Tl2TeS3 (Pnma): calculated and measured properties

Direct gap
- calculated, r2SCAN+rVV10: 1.59 eV
- calculated, HSE06: 1.91 eV
- expt.: 1.61 eV (smallest direct gap, UV/Vis/NIR absorption)

Highest zone-center phonon (calculated without LO-TO splitting)
- calculated, r2SCAN+rVV10: 346 cm⁻¹
- expt.: 342 cm⁻¹ (far-infrared spectroscopy)

Volume
- calculated, r2SCAN+rVV10: 27.19 Å³/atom
- calculated, r²SCAN: 28.75 Å³/atom
- expt.: 27.41 Å³/atom (293 K, diffraction)